CdFrCl₃ in Pm-3m, strained +2.25% in shear between [110] and [001] / DFT (PBEsol) / static dielectric constant: 11.5
BiLaO₂Se in P2₁/m, under uniaxial strain of +3% in the [001] direction / r2SCAN meta-GGA / static dielectric constant: 32.9
argutite (GeO₂), under uniaxial strain of +1% in the [110] direction / DFT-LDA / static dielectric constant: 13.6 [experiment: unstrained GeO2 (P42/mnm): static permittivity 14.5 (single crystal, in the basal plane, infrared reflectance)]
NbCsTeO₆ in P312 / DFT (PBEsol) / static dielectric constant: 12.5